DFT results

With evGW0@PBEsol, we obtain for Sr4SnTe5 (I4/mmm) a calculated direct gap E_g,dir of 1.279 eV.
Calculations on MgZnO2 (P4/nmm) (-1% biaxial strain in the (001) plane) with HSE06 yield a calculated direct gap E_g,dir of 4.798 eV. Experimentally, MgZnO2 (alloy, P63mc) has a band gap of 4.5 eV (film).